Computed values

With DFT (LDA), we obtain for Bi(Pb) in hexagonal PbZnSe2 (P63mc) (sublattice concentration 1/8) (remark: doubtful: it includes the strain energy of another functional's geometry) a ΔE_sub of 0.8 eV.
With HSEsol, we obtain for As substituting for Te in HfVS2Te2 (P2/m) (1 in 8) a total magnetization of the cell of 5.45 μB and a max. atomic spin moment m_s of 1.728 μB.
With HISS, we obtain for the (010) surface of Pb4SnSe2Te3 (C2/m) (4.4 Å film) an EA of 3.4 eV.
With DFT-HSE06, we obtain for V(Cu)× in rhombohedral Cu2Cr3SbS8 (R-3m) (28-site supercell, all Δμ = 0 relative to the elemental phases) (remark: doubtful: it includes the strain energy of another functional's geometry) a formation energy E_f of 1.8 eV.
With DFT-PBEsol, we obtain for Sc2Ag3 (I4/mmm) a density of electronic states g(E) within roughly 0.4 eV on either side of the Fermi level of 0.695 states/eV per atom.
With r2SCAN+rVV10, we obtain for Zn substituting for Co (9-fold site) in HfCoAl (P31m) (1 in 9) a density of electronic states g(E) within roughly 0.4 eV on either side of the Fermi level of 0.590 states/eV per atom.
Calculations on orthorhombic nickel bismuthide (1 0 0) (Cmcm) (film 3.7 angstroms in thickness) with MS-PBEl yield a work function of 4.2 eV.
With DFT-HSE06, we obtain for a neutral P vacancy in Mo4As3P (Pm) (32-atom cell) a density of electronic states g(E) within roughly 0.4 eV on either side of the Fermi level of 0.452 states/eV per atom.
Calculations on monoclinic Ca2PdPtIn (C2) with DFT-PBEsol yield a bulk elastic modulus of 71 GPa.
Calculations on CaH2ZnSiO5 (Cc) with DFT-HSE06 yield a cell length a of 5.129 Å, a unit-cell parameter b of 15.96 Å and a lattice parameter c of 5.418 Å.
Calculations on Mg(Cd) (site 5 of 6) in monoclinic Cd6SSe2Te3 (Cm) (sublattice concentration 1/18) with r2SCAN+D3(BJ)-ATM (remark: doubtful: it includes the strain energy of another functional's geometry) yield a ΔE_sub of -1.5 eV.
Calculations on a neutral Hf-on-Mg antisite in MgHfPtZn (F-43m) (32-atom cell, from the pure elements) with SG4 (remark: doubtful: it includes the strain energy of another functional's geometry) yield a formation energy E_f of 0.0 eV.
With DFT-HSE06, we obtain for Sn(Si) in orthorhombic Sr3Al2Si2 (Immm) (Sn doping level: 5.56%) a density of electronic states g(E) within roughly 0.4 eV on either side of the Fermi level of 0.242 states/eV per atom.
Calculations on Al substituting for Zn in Cd3ZnSe4 (Pmm2) (1 in 4) with DFT-r2SCAN yield a cell length a of 4.248 Å, a unit-cell parameter b of 8.553 Å, a lattice parameter c of 6.064 Å, an average distance from the dopant site to its 4 nearest neighbors of 2.436 Å and a per-atom volume change ΔV/V_0 of 1.320 %.
Calculations on orthorhombic YSO (1 1 0) (Cmce) (film 5.1 angstroms in thickness) with DFT-HSE06 yield an EA of 2.1 eV.
Calculations on a (100) film of TaNb8 (about 10 Å thick) with DFT-r2SCAN yield a density of electronic states g(E) within roughly 0.2 eV on either side of the Fermi level of 0.862 states/eV per atom.
Calculations on tetragonal Pt3In (I4/mmm) with DFT-r2SCAN yield a volume per atom of 16 Å^3/atom. In the lab, Pt3In (Pm-3m) shows a volume of 15.86 Å³/atom (diffraction).
With DFT-r2SCAN, we obtain for Au(Ni) in cubic Ra2IrNiO6 (Fm-3m) (sublattice concentration 1/4) (remark: doubtful: the cell's symmetry or starting geometry may have kept it from a lower structure) an average distance from the dopant site to its 6 nearest neighbors of 2.196 Å.
With TPSS, we obtain for a vanadium dopant on a tin site in cubic IrSn2 (Fm-3m) (sublattice concentration 1/16) a density of electronic states g(E) within roughly 0.4 eV on either side of the Fermi level of 0.427 states/eV per atom.
With PET-OMat-S (machine-learned potential), we obtain for tetragonal BaAuZn2Si (I4mm) a lowest Γ-point phonon frequency excluding acoustic modes (imaginary reported as negative) of 80.69 cm⁻¹.
With DFT-PBEsol, we obtain for a (100) slab of Sc2Se (~7 Å thick) a density of electronic states g(E) within roughly 0.2 eV on either side of the Fermi level of 1.109 states/eV per atom.
With DFT-PBEsol, we obtain for trigonal ordered PbSn2S1.5Se1.5 (P-3m1) (remark: without LO-TO splitting) an ω_max(Γ) of 219 cm⁻¹.
With PET-MAD-S 1.6 (machine-learned potential), we obtain for a neutral F vacancy (site 1 of 3) in PtInF6 (P-1) (32-atom cell, from the pure elements) a formation energy E_f of 2.2 eV.
With DFT-r2SCAN, we obtain for the (11-20) surface of VWTaC3 (P3m1) (9.2 Å film) a mean NN distance of 2.054 Å, a slab thickness between the outermost nuclei of 7.814 Å and a shortest nearest-neighbor distance of 1.915 Å.
Calculations on the (10-10) surface of AuCu5 (P-62m) (15.6 Å film) with HSEsol (remark: doubtful) yield a density of electronic states g(E) within roughly 0.2 eV on either side of the Fermi level of 0.236 states/eV per atom.
With CAM-B3LYP, we obtain for V(O)× (site 3 of 5) in monoclinic silver bismuth tungstate (C2/m) (24-site supercell) a calculated largest gap near E_F of 4.638 eV and a calculated E_LUMO − E_HOMO of 4.638 eV.
Calculations on hexagonal BaNi2Si (P63/mmc) with DFT-r2SCAN yield a cell length a of 4.043 Å and a lattice parameter c of 11.14 Å.
Calculations on As(N) (site 4 of 4) in trigonal Nb4W3C3N4 (P3m1) (As doping level: 25%) with DFT-r2SCAN yield a cell length a of 2.979 Å, a lattice parameter c of 20.98 Å, an average distance from the dopant site to its 6 nearest neighbors of 2.578 Å and a per-atom volume change ΔV/V_0 of 7.459 %.
With DFT-PBEsol, we obtain for V(Ru)× (next to 8 Ti) in tetragonal Ti2Ru3Ga (P4/mmm) (24-site supercell, all Δμ = 0 relative to the elemental phases) a formation energy E_f of 3.1 eV.
Calculations on V(Sb)× (next to 4 In) in rhombohedral ordered In0.75Ga0.25P0.25Sb0.75 (R3m) (32-site supercell, all Δμ = 0 relative to the elemental phases) with DFT-HSE06 (remark: doubtful: it includes the strain energy of another functional's geometry) yield a formation energy E_f of 2.5 eV.
With SCAN+rVV10, we obtain for Pb substituting for As (site 1 of 3) in Y2IrNi3As4 (P-4m2) (1 in 16) a density of electronic states g(E) within roughly 0.4 eV on either side of the Fermi level of 0.485 states/eV per atom.
Calculations on perovskite CrMn2SbO6 with DFT-PBEsol (remark: not the ground state) yield a max. atomic spin moment m_s of 4.210 μB. As measured, it has an ordered moment of 4.8 μB (for Mn, 2 K, neutron powder diffraction).